Calculated properties

At the PBEsol level, MgZnTe2 (P-4m2) shows a volume of 30.6 Å³/atom.
According to optPBE-vdW, Ga<sub>2</sub>LaNi<sub>2</sub> (I4/mmm, No. 139) has a volume of 18.1 Å³/atom.
At the PET-OMAD-S (machine-learned potential) level, Cd3AsBr2Cl (No. 6) shows a volume of 33.7 Å³/atom.
According to HSE06, Sr2MgZn (P4/mmm) has a volume of 33.9 Å³/atom.
At the r2SCAN+rVV10 level, CsAuAlF6 (C2) shows a volume of 18.5 Å³/atom.
At the r2SCAN+D3(BJ) level, Zr2TiNb6 (Fmmm) (at 9 GPa) shows a volume of 17.6 Å³/atom.
At the HSE06 level, Pt<sub>2</sub>V (I4/mmm, No. 139) shows a volume of 14.6 Å³/atom. In the lab, Pt2V (Immm) shows a volume of 14.39 Å³/atom (diffraction).
According to MACE-MPA-0 (machine-learned potential), AcCuTeO6 (No. 149) has a volume of 14.3 Å³/atom.